{"compound": "(CO2)5(BCl3)", "space_group": "P1", "method": "r²SCAN+rVV10", "calculated band gap [eV]": 5.7}
{"compound": "HgZn2Be2S5", "space_group": "No. 13", "method": "r²SCAN+rVV10", "calculated band gap [eV]": 2.4}
{"compound": "Sr5BiP2F", "space_group": "I4/mcm", "method": "r2SCAN meta-GGA", "calculated band gap [eV]": 1.6}
{"compound": "Hf3TaNi4InSn3", "space_group": "No. 111", "method": "HSE06 hybrid DFT", "calculated band gap [eV]": 0.5}
{"compound": "LiCu2TaS4", "space_group": "No. 111", "method": "HSE06 hybrid DFT", "calculated band gap [eV]": 2.9}
{"compound": "Sr16Co7PdMo8O48", "space_group": "No. 2", "method": "HSE06 hybrid DFT", "calculated band gap [eV]": 2.1}
{"compound": "Cd2SiO3F2", "space_group": "No. 36", "method": "HSE06 hybrid DFT", "calculated band gap [eV]": 3.8}
{"compound": "AlO(OH)", "space_group": "No. 11", "method": "HSE06 hybrid DFT", "calculated band gap [eV]": 7.7}
{"compound": "TiMo6S14Br12", "space_group": "No. 166", "method": "HSE06 hybrid DFT", "calculated band gap [eV]": 2.5}
{"compound": "YZrNi2", "space_group": "No. 38", "method": "r2SCAN meta-GGA", "calculated band gap [eV]": 0.0}
{"compound": "Hf2CuC", "space_group": "No. 194", "method": "r2SCAN meta-GGA", "calculated band gap [eV]": 0.0}
{"compound": "CuMg2AlTe4", "space_group": "No. 7", "method": "HSE06 hybrid DFT", "calculated band gap [eV]": 2.6}
{"compound": "chalcopyrite MgSiAs2", "method": "HSE06 hybrid DFT", "calculated band gap [eV]": 1.8, "expt.": "band gap 1.83 eV"}
{"compound": "MgWO4·H2O", "space_group": "No. 2", "method": "HSE06 hybrid DFT", "calculated band gap [eV]": 6.5}
{"compound": "SnO", "space_group": "Cmcm", "method": "HSE06 hybrid DFT", "calculated band gap [eV]": 1.8, "expt.": "SnO (P4/nmm): band gap 0.7 eV"}
{"compound": "MgZn2In4Al3SnSbN12", "space_group": "P1", "method": "G0W0 with spin-orbit coupling", "calculated band gap [eV]": 2.0}
{"compound": "SbB3N3Br3", "space_group": "No. 31", "method": "HSE06 hybrid DFT", "calculated band gap [eV]": 3.3}
{"compound": "Rb4TiO4", "space_group": "P-1", "method": "r²SCANh", "calculated band gap [eV]": 4.2}
{"compound": "RbSr2Mo2O8(OH)·H2O", "space_group": "Cm", "method": "r2SCAN meta-GGA", "calculated band gap [eV]": 4.6}
{"compound": "CdZnGe2N4", "space_group": "I-4", "method": "HSE06 hybrid DFT", "calculated band gap [eV]": 2.5}
{"compound": "RbCu2PaS4", "space_group": "No. 12", "method": "DD-r²SCANH with spin-orbit coupling", "calculated band gap [eV]": 2.1}
{"compound": "Ta5V16S40", "space_group": "No. 6", "method": "HSE06 hybrid DFT", "calculated band gap [eV]": 0.6}
{"compound": "Ga2Al4O9", "space_group": "No. 12", "method": "DD-r²SCANH with spin-orbit coupling", "calculated band gap [eV]": 7.4}
{"compound": "La6Sn6V5S22", "space_group": "P-1", "method": "r²SCAN+D4", "calculated band gap [eV]": 0.0}
{"compound": "WSeS", "space_group": "P321", "method": "HSE06 hybrid DFT", "calculated band gap [eV]": 1.7, "expt.": "WSeS (P3m1): optical gap 1.9 eV (film, 1 layer, 0 K, photoluminescence)"}
{"compound": "MgNb4O10", "space_group": "P1", "method": "HSE06 hybrid DFT", "calculated band gap [eV]": 1.3}
{"compound": "HgZn4TeSe4", "space_group": "Imm2", "method": "HSE06 with spin-orbit coupling", "calculated band gap [eV]": 1.0}
{"compound": "YCu4P2", "space_group": "No. 166", "method": "r2SCAN meta-GGA", "calculated band gap [eV]": 0.0}
{"compound": "La47MgNi15N", "space_group": "No. 8", "system": "without spin polarization", "method": "r2SCAN meta-GGA", "calculated band gap [eV]": 0.0}
{"compound": "AgHfF7", "space_group": "P21", "method": "r²SCAN+rVV10", "calculated band gap [eV]": 1.2}
{"compound": "rhombohedral HgTiO3", "space_group": "No. 161", "method": "HSE06 hybrid DFT", "calculated band gap [eV]": 2.8}
{"compound": "corundum-type In2O3", "space_group": "No. 167", "method": "HSE06 hybrid DFT", "calculated band gap [eV]": 2.7, "expt.": "optical gap 3.7 eV (corundum (α))"}